Calculated properties

wurtzite boron phosphide (P6_3mc), -2% equibiaxial strain in (0001) / DFT-LDA / mean atomic volume 10.9 Å³ per atom [observed: unstrained BP (F-43m): volume = 11.77 Å³/atom (diffraction)]
YNi3Cu2 (P6/mmm) / MACE-MPA-0 (machine-learned potential) / Voigt–Reuss–Hill shear modulus 62.32 GPa / Young's modulus (Voigt–Reuss–Hill average) 160.1 GPa / C11 202.8 GPa / C12 85.89 GPa / C13 72.34 GPa / C33 247.2 GPa